Calculated properties

crystal  space group  case  theory  volume [Å³ per atom]  experiment
SiF4  I-43m  -  r²SCAN+rVV10  14  volume 15.83 Å³/atom (diffraction)
K8Ni2Mo3O16  C2  -  r²SCAN+U  19  -
WSb2O6  Fmm2  -  optB86b-vdW  14  WSb2O6 (P-1): volume 14.04 Å³/atom (295 K, diffraction)
Sc2Cu8Be9  R-3m  -  DFT (r2SCAN)  11  -
FeCrO3  Cmc2_1  -  r²SCAN+U  10  -
GaMoO3  R-3  -  hybrid DFT (HSE06)  11  -
senarmontite (Sb2O3)  -  -  r²SCAN+D3  17  volume 17.34 Å³/atom (diffraction)
BeSO4  Cc  -  hybrid DFT (HSE06)  12  BeSO4 (I-4): volume 11.59 Å³/atom (diffraction)
HgAuSCl  P2_1/m  -  r²SCAN+D3  26  -
RuPS  P2_1/c  -  r²SCAN+rVV10  15  -
K6Po2Te  I4/mmm  no spin  r²SCAN+rVV10  47  -
K2FeSiO4  I-4  -  r²SCAN+rVV10  15  -
Li2BC5  Cmcm  -  DFT (PBE)  8  -
Ba9Pd  Immm  -  DFT (r2SCAN)  60  -
Mg2Ag  Pnma  -  DFT (PBE)  20  -
AlB2-type MgB2  -  -  DFT (PBE)  10  volume 9.68 Å³/atom (diffraction)